Relaxed structures from a DFT study of Co on Hf's site in HfO2 (P42/nmc)

They can include metastable forms and reference structures, such as a clean host or a free molecule. Learned potentials proposed many of the starting structures, and made any amorphous part.

A periodic cell (1 Co, 19 Hf and 40 O atoms, charge +7, atomic moments summing to 3.8 μB), relaxed in DD-RSH-CAM with forces of up to 0.15 eV/Å left:
60
Lattice="3.5764 7.1528 -5.2019 3.5764 7.1528 5.2019 7.1528 -3.5764 -5.2019" pbc="T T T"
O 9.974 2.937 -7.99
O 10.054 5.846 -7.895
O 7.85 4.488 -7.535
Hf 6.087 4.247 -6.389
Hf 9.598 4.434 -6.382
O 6.063 6.161 -5.677
O 13.342 9.902 -5.403
O 9.887 2.681 -5.321
O 9.68 6.219 -5.332
O 6.027 2.473 -5.246
O 8.072 0.946 -5.104
O 7.947 4.371 -4.976
O 11.715 7.953 -5.036
O 7.88 8.053 -4.755
Hf 4.332 6.181 -4.158
Hf 8.023 -0.811 -4.014
Hf 7.975 2.602 -3.891
Hf 8.154 6.202 -3.891
Hf 11.642 9.759 -3.91
Hf 11.692 6.219 -3.816
Hf 4.731 -1.168 -3.723
Hf 4.458 2.611 -3.652
O 6.14 6.328 -3.114
O 9.917 6.402 -2.754
O 2.652 2.507 -2.669
O 9.675 2.638 -2.743
O 6.338 2.704 -2.682
O 9.753 9.667 -2.72
O 6.585 10.061 -2.671
O 7.991 0.773 -2.469
O 4.452 4.331 -2.519
O 11.831 8.157 -2.467
O 5.63 9.015 -2.543
O 8.068 4.666 -2.371
O 4.615 0.796 -2.291
O 7.979 7.857 -1.779
O 5.961 6.338 -1.709
Hf 10.09 8.056 -1.351
Hf 6.196 11.738 -1.364
Hf 6.313 4.273 -1.338
Hf 2.816 4.531 -1.291
Hf 9.804 4.547 -1.284
Hf 6.35 0.785 -1.219
Hf 2.7 0.958 -1.141
Co 6.192 8.067 -0.975
O 6.297 2.552 -0.132
O 2.77 2.81 -0.125
O 9.772 6.349 -0.067
O 6.501 9.815 -0.054
O 4.703 4.613 0.081
O 4.543 8.127 0.078
O 7.845 11.492 0.096
O 0.909 0.944 0.235
O 7.912 4.471 0.219
O 7.09 7.46 0.662
Hf 4.597 2.837 1.131
Hf 4.249 6.326 1.349
O 6.35 6.679 1.618
O 4.581 4.701 2.684
O 4.373 7.954 2.806

A periodic cell (20 Hf and 40 O atoms), relaxed in HSE06 with forces of up to 0.14 eV/Å left:
60
Lattice="3.5764 7.1528 -5.2019 3.5764 7.1528 5.2019 7.1528 -3.5764 -5.2019" pbc="T T T"
O 9.814 2.654 -8.101
O 8.034 4.452 -7.517
Hf 6.244 4.474 -6.518
Hf 9.827 4.467 -6.504
O 6.185 2.691 -5.502
O 9.826 2.662 -5.497
O 6.219 6.24 -5.487
O 9.772 6.26 -5.499
O 13.344 9.847 -5.507
O 7.965 0.907 -4.918
O 4.387 4.48 -4.912
O 8.023 4.45 -4.916
O 11.617 8.022 -4.917
O 7.976 8.052 -4.921
Hf 8.039 -0.888 -3.929
Hf 4.464 2.677 -3.943
Hf 8.034 2.678 -3.881
Hf 4.474 6.261 -3.881
Hf 8.045 6.255 -3.927
Hf 11.631 6.256 -3.88
Hf 8.034 9.827 -3.875
Hf 11.618 9.829 -3.933
O 6.259 -0.955 -2.899
O 2.697 2.64 -2.893
O 6.231 2.645 -2.894
O 9.837 2.636 -2.896
O 6.272 6.221 -2.89
O 9.814 6.242 -2.896
O 6.227 9.795 -2.895
O 9.84 9.783 -2.899
O 4.457 0.813 -2.32
O 8.033 0.871 -2.317
O 8.04 4.419 -2.315
O 4.471 4.466 -2.321
O 4.463 7.974 -2.31
O 8.037 8.04 -2.323
O 11.621 7.987 -2.31
O 8.03 11.546 -2.31
Hf 2.672 0.895 -1.288
Hf 6.242 0.884 -1.32
Hf 2.691 4.469 -1.324
Hf 6.256 4.467 -1.287
Hf 9.831 4.471 -1.313
Hf 6.256 8.041 -1.312
Hf 9.83 8.046 -1.302
Hf 6.247 11.623 -1.287
O 2.62 2.696 -0.294
O 6.244 2.656 -0.294
O 9.808 6.245 -0.294
O 6.2 6.263 -0.293
O 6.245 9.814 -0.288
O 0.88 0.88 0.279
O 4.462 4.446 0.284
O 7.968 4.475 0.289
O 8.029 8.022 0.278
O 4.411 8.055 0.286
Hf 4.46 6.256 1.266
Hf 8.03 6.253 1.318
O 6.224 6.213 2.315
O 4.459 8.044 2.88

A periodic cell (20 Hf and 40 O atoms), relaxed in DD-RSH-CAM with forces of up to 0.12 eV/Å left:
60
Lattice="3.5764 7.1528 -5.2019 3.5764 7.1528 5.2019 7.1528 -3.5764 -5.2019" pbc="T T T"
O 9.887 2.632 -8.107
O 8.084 4.387 -7.486
Hf 6.244 4.458 -6.581
Hf 9.843 4.493 -6.436
O 6.383 2.701 -5.54
O 9.819 2.655 -5.5
O 6.254 6.21 -5.51
O 9.888 6.315 -5.488
O 13.495 9.865 -5.501
O 8.055 0.843 -4.893
O 4.464 4.426 -4.916
O 8.153 4.497 -4.879
O 8.024 8.021 -4.912
O 11.702 8.097 -4.893
Hf 8.03 2.677 -3.966
Hf 4.487 6.235 -3.956
Hf 11.615 6.293 -3.956
Hf 8.048 9.856 -3.971
Hf 4.436 2.676 -3.861
Hf 8.062 6.264 -3.87
Hf 8.035 -0.91 -3.821
Hf 11.643 9.854 -3.837
O 6.219 -0.901 -2.886
O 6.267 2.566 -2.941
O 2.64 2.678 -2.902
O 9.776 2.66 -2.887
O 9.87 6.202 -2.885
O 6.244 6.293 -2.904
O 6.293 9.761 -2.914
O 9.811 9.882 -2.933
O 8.056 0.792 -2.28
O 4.418 0.875 -2.319
O 4.502 4.412 -2.315
O 8.01 4.48 -2.296
O 8.098 7.99 -2.301
O 4.457 8.102 -2.266
O 11.613 8.086 -2.3
O 8.003 11.629 -2.315
Hf 6.224 0.911 -1.362
Hf 6.285 8.064 -1.365
Hf 2.692 4.481 -1.326
Hf 6.25 4.506 -1.25
Hf 9.811 4.471 -1.332
Hf 9.854 8.027 -1.25
Hf 6.239 11.641 -1.267
Hf 2.667 0.888 -1.238
O 2.788 2.707 -0.322
O 6.207 2.672 -0.335
O 9.828 6.222 -0.282
O 6.329 6.309 -0.309
O 6.235 9.813 -0.298
O 1.001 0.915 0.335
O 8.023 4.449 0.301
O 4.529 4.52 0.288
O 4.403 8.039 0.342
O 8.126 8.078 0.294
Hf 8.035 6.272 1.266
Hf 4.433 6.274 1.364
O 6.272 6.152 2.277
O 4.48 7.917 2.946

A periodic cell (1 Co, 19 Hf and 40 O atoms, charge -3, atomic moments summing to 2 μB), relaxed in HSE06:
60
Lattice="3.5764 7.1528 -5.2019 3.5764 7.1528 5.2019 7.1528 -3.5764 -5.2019" pbc="T T T"
O 9.823 2.509 -8.128
O 8.146 4.526 -7.496
Hf 9.957 4.498 -6.515
Hf 6.362 4.457 -6.424
O 6.493 2.621 -5.595
O 9.621 2.734 -5.594
O 9.816 6.28 -5.556
O 6.319 6.32 -5.488
O 13.535 9.705 -5.514
O 8.09 8.093 -4.986
O 4.73 4.41 -4.886
O 8.152 0.832 -4.83
O 7.962 4.525 -4.834
O 11.335 8.105 -4.834
Hf 11.562 6.28 -3.951
Hf 8.092 -1.004 -3.93
Hf 4.329 2.671 -3.858
Hf 8.048 2.678 -3.914
Hf 4.458 6.236 -3.928
Hf 7.991 6.356 -3.921
Hf 8.045 9.849 -3.928
Hf 11.614 9.829 -3.853
O 6.207 2.675 -2.967
O 9.89 2.702 -2.969
O 6.241 6.01 -2.963
O 6.265 10.084 -2.963
O 6.314 -0.717 -2.931
O 9.779 6.101 -2.929
O 9.836 10.003 -2.92
O 2.558 2.64 -2.838
O 4.407 8.017 -2.494
O 8.089 8.073 -2.474
O 4.449 1.015 -2.328
O 4.359 4.347 -2.302
O 11.519 8.002 -2.291
O 8.154 11.749 -2.298
O 8.06 1.115 -2.209
O 8.037 4.272 -2.213
Hf 2.678 0.89 -1.353
Hf 6.184 4.496 -1.438
Hf 6.328 11.588 -1.434
Hf 6.253 0.981 -1.322
Hf 9.843 4.374 -1.324
Hf 9.707 8.011 -1.314
Hf 2.574 4.474 -1.227
Co 6.278 8.043 -0.812
O 9.878 6.228 -0.353
O 2.647 2.614 -0.28
O 6.164 2.806 -0.304
O 6.334 6 -0.126
O 6.204 10.081 -0.124
O 0.876 0.838 0.201
O 4.23 4.524 0.311
O 4.329 8.023 0.29
O 8.21 8.064 0.306
O 8.362 4.401 0.374
Hf 8.105 6.221 1.251
Hf 4.609 6.266 1.336
O 6.377 6.316 2.357
O 4.491 7.946 2.859

A periodic cell (1 Co, 19 Hf and 40 O atoms, atomic moments summing to 3 μB), relaxed in HSE06 with forces of up to 0.12 eV/Å left:
60
Lattice="3.5764 7.1528 -5.2019 3.5764 7.1528 5.2019 7.1528 -3.5764 -5.2019" pbc="T T T"
O 9.811 2.687 -8.026
O 8.075 4.54 -7.459
Hf 9.996 4.498 -6.498
Hf 6.36 4.446 -6.416
O 6.261 6.301 -5.565
O 6.217 2.661 -5.451
O 9.873 2.733 -5.448
O 9.8 6.255 -5.404
O 13.356 9.857 -5.433
O 4.344 4.438 -4.95
O 8.076 8.085 -4.925
O 8.163 0.936 -4.831
O 7.974 4.46 -4.85
O 11.642 7.995 -4.85
Hf 8.109 -0.9 -3.958
Hf 4.557 2.67 -3.896
Hf 4.41 6.259 -3.904
Hf 7.946 6.292 -3.927
Hf 8.114 9.837 -3.914
Hf 11.632 9.835 -3.927
Hf 8.101 2.701 -3.785
Hf 11.45 6.24 -3.79
O 6.191 5.879 -3.031
O 6.311 10.154 -3.001
O 9.928 2.627 -2.864
O 6.402 -0.931 -2.793
O 6.266 2.751 -2.849
O 9.674 6.298 -2.781
O 9.845 9.722 -2.835
O 4.621 7.944 -2.35
O 7.837 8.011 -2.356
O 4.597 0.895 -2.309
O 4.326 4.286 -2.31
O 8.232 11.734 -2.345
O 8.052 1.05 -2.234
O 8.077 4.351 -2.22
O 11.595 7.914 -2.241
Hf 2.705 0.901 -1.469
Hf 6.171 4.441 -1.395
Hf 6.384 11.74 -1.41
Hf 9.64 8.043 -1.328
Hf 6.334 0.894 -1.201
Hf 2.597 4.533 -1.211
Hf 9.81 4.522 -1.195
Co 6.226 7.911 -1.208
O 6.28 9.746 -0.822
O 2.618 2.648 -0.39
O 6.105 6.275 -0.417
O 6.33 2.701 -0.22
O 9.895 6.315 -0.194
O 0.826 0.873 0.302
O 4.479 4.449 0.26
O 8.11 8.018 0.275
O 4.395 8.105 0.288
O 8.085 4.54 0.37
Hf 4.53 6.268 1.235
Hf 8.19 6.302 1.392
O 6.239 9.588 1.987
O 6.315 6.479 2.186
O 4.391 8.135 2.916

A periodic cell (1 Co, 19 Hf and 40 O atoms, charge +5, atomic moments summing to 3.7 μB), relaxed in HSE06 with forces of up to 0.51 eV/Å left:
60
Lattice="3.5764 7.1528 -5.2019 3.5764 7.1528 5.2019 7.1528 -3.5764 -5.2019" pbc="T T T"
O 10.092 3 -7.93
O 9.879 5.969 -7.908
O 8.269 1.17 -7.545
O 7.942 4.326 -7.482
Hf 9.652 4.411 -6.319
O 6.092 6.216 -5.556
O 6.09 2.686 -5.449
O 9.784 2.596 -5.3
O 9.832 6.251 -5.309
O 13.359 9.96 -5.326
O 7.902 0.959 -4.981
O 8.096 4.473 -4.913
O 11.708 8.04 -4.932
O 7.897 8.042 -4.708
Hf 4.457 6.215 -4.108
Hf 7.798 -0.772 -4.008
Hf 4.437 2.716 -3.983
Hf 11.74 6.148 -3.97
Hf 8.018 2.699 -3.909
Hf 8.247 6.262 -3.807
Hf 11.716 9.891 -3.801
O 6.132 9.509 -3.063
O 6.231 6.375 -2.965
O 9.763 9.698 -2.861
O 2.707 2.623 -2.808
O 6.263 2.616 -2.811
O 10.036 6.343 -2.755
O 9.697 2.681 -2.685
O 4.532 4.451 -2.593
O 7.795 11.448 -2.534
O 8.043 0.697 -2.384
O 8.079 4.61 -2.358
O 5.434 8.683 -2.314
O 4.481 0.604 -2.131
O 8.084 7.824 -2.07
O 6.155 6.375 -1.532
Hf 6.299 4.248 -1.387
Hf 2.9 4.555 -1.382
Hf 10.085 8.136 -1.358
Hf 9.606 11.606 -1.431
Hf 6.304 0.777 -1.265
Hf 9.848 4.58 -1.287
Hf 2.693 0.982 -1.175
Hf 6.142 11.763 -1.195
Co 6.467 8.11 -0.885
O 2.844 2.859 -0.25
O 6.3 9.819 -0.253
O 6.196 2.558 -0.246
O 9.743 6.332 -0.155
O 4.726 4.658 0.05
O 7.899 11.63 0.075
O 4.461 7.95 0.184
O 0.927 1.001 0.288
O 7.825 4.519 0.255
O 7.626 7.898 0.537
Hf 4.599 2.841 1.07
Hf 4.279 6.276 1.404
Hf 8.046 6.146 1.513
O 6.137 5.962 2.158
O 4.484 7.938 2.865

A periodic cell (1 Co, 19 Hf and 40 O atoms, charge +7, atomic moments summing to 3.7 μB), relaxed in HSE06 with forces of up to 0.13 eV/Å left:
60
Lattice="3.5764 7.1528 -5.2019 3.5764 7.1528 5.2019 7.1528 -3.5764 -5.2019" pbc="T T T"
O 10.008 2.949 -7.939
O 10.074 5.866 -7.863
O 7.859 4.474 -7.559
Hf 6.107 4.261 -6.376
Hf 9.633 4.41 -6.342
O 6.133 6.187 -5.637
O 13.35 9.898 -5.364
O 6.014 2.475 -5.257
O 9.812 2.616 -5.277
O 9.702 6.239 -5.311
O 8.032 0.922 -5.095
O 7.954 4.372 -4.976
O 11.746 7.945 -5.032
O 7.881 8.074 -4.748
Hf 4.355 6.208 -4.141
Hf 8.029 -0.813 -4.017
Hf 7.983 2.587 -3.88
Hf 8.146 6.221 -3.888
Hf 11.683 6.155 -3.889
Hf 11.649 9.774 -3.897
Hf 4.745 -1.154 -3.705
Hf 4.461 2.705 -3.734
O 6.135 6.414 -3.043
O 2.67 2.562 -2.73
O 6.302 2.685 -2.68
O 9.664 2.68 -2.685
O 9.941 6.366 -2.748
O 9.738 9.67 -2.715
O 6.548 10.022 -2.708
O 8.016 0.776 -2.473
O 4.488 4.387 -2.523
O 11.82 8.197 -2.461
O 5.664 8.944 -2.488
O 8.039 4.684 -2.377
O 4.59 0.726 -2.304
O 7.989 7.83 -1.837
O 5.962 6.444 -1.651
Hf 10.081 8.041 -1.361
Hf 6.356 0.777 -1.253
Hf 6.32 4.276 -1.317
Hf 2.809 4.532 -1.33
Hf 9.808 4.535 -1.302
Hf 6.219 11.696 -1.296
Hf 2.719 0.968 -1.171
Co 6.212 8.138 -0.933
O 2.769 2.815 -0.158
O 6.38 9.7 -0.169
O 6.313 2.548 -0.133
O 9.771 6.344 -0.049
O 4.714 4.623 0.082
O 4.394 8.035 0.08
O 7.902 11.542 0.133
O 0.912 0.954 0.228
O 7.917 4.484 0.204
O 7.064 7.452 0.597
Hf 4.613 2.837 1.129
Hf 4.216 6.303 1.349
O 6.326 6.644 1.529
O 4.563 4.681 2.707
O 4.425 7.947 2.809
